DFT results

rigid-ion Morse (force field) predicts that Zr3GeO8 in Immm (-2% uniaxial strain along [010]) has an atomic volume of 11.8 Å³/atom. In experiments on unstrained Zr3GeO8 (I-42m), the volume is 10.91 Å³/atom (diffraction).